Simulation summary

CuMnO(PO4) (C2/c) was studied in DFT (r2SCAN), where its V/N equals 11.0 Å³/atom. Within hybrid DFT (HSE06), NaCu5Se3 (P4/nmm) is found to have a V/N of 17.4 Å³/atom. Within DFT (r2SCAN), Ti4N (C2/m) is found to have a V/N of 14.5 Å³/atom. As measured, KFeCl3 (Pnma) has a volume of 23.70 Å³/atom (diffraction). KFeCl3 (Pnma) was studied in r2SCAN+U, where its V/N equals 23.9 Å³/atom.